DFT results

r2SCAN+D3(BJ) gives NbWMoS6 (space group Cm) a volume of 18.2 Å^3/atom. HSE06 predicts that Sc2AlN3 (space group C2/m, #12) (+0.75% shear strain between [010] and [100]) (remark: without LO-TO splitting) has a highest optical phonon frequency at Γ of 779 cm-1. PBEsol predicts that KGeAs (space group P3m1, #156) has a G_H of 20.23 GPa, a Young's modulus E in the Hill approximation of 50.73 GPa, a single-crystal elastic constant C11 of 75.10 GPa, a single-crystal elastic constant C12 of 18.60 GPa and a single-crystal elastic constant C13 of 19.71 GPa. r²SCAN gives ordered Mg0.5Cd0.25Zn0.25O (space group Cm, #8) (remark: without LO-TO splitting) a highest optical phonon frequency at Γ of 571 cm-1. r2SCAN+D3(BJ) gives RaAs2O6 (space group P-31m, #162) a hole effective mass (harmonic mean over directions) of 2.138 mₑ. r²SCAN predicts that cubic Na2S has a volume of 22.9 Å^3/atom. When it is measured, the volume is 23.39 Å³/atom (diffraction). r²SCAN gives NaMoTl2F6 (space group Fm-3m) (+1% biaxial strain in the (111) plane) a magnetic moment per atom of 0.30 μ_B/atom. PBEsol gives NaLi2As (space group R3m, #160) an a-axis length of 4.381 Å, a c of 14.89 Å, a ρ of 2.249 g/cc and a mean NN distance of 2.617 Å. HSE06 predicts that LiFeI4 (space group I-4, #82) (remark: doubtful) has an electron effective mass m* of 6.39 mₑ. r²SCAN predicts that ordered Cd0.4Hg0.4Zn0.2S (space group R3m, #160) has a hole effective mass (harmonic mean over directions) of 0.257 mₑ. r²SCAN gives MgCuNi2C (space group P4/mmm, #123) a volume of 11.2 Å^3/atom. HSE03 predicts that ordered Ga0.25In0.75P (space group Pmn2_1, #31) has a theoretical bandgap energy of 1.49 eV. Experimentally, Ga0.25In0.75P (P63mc) has a band gap of 1.6 eV (nanostructure, 10 K, photoluminescence assigned to band-to-band emission).